Compound & Space group & Functional & Result & measured \\
\hline
orthorhombic distrontium germanide & - & HSE & volume 33.9 Å³/atom & volume 33.67 Å³/atom (diffraction) \\
Sr3RhSn3 & Imm2 & r²SCAN & K0 41 GPa & - \\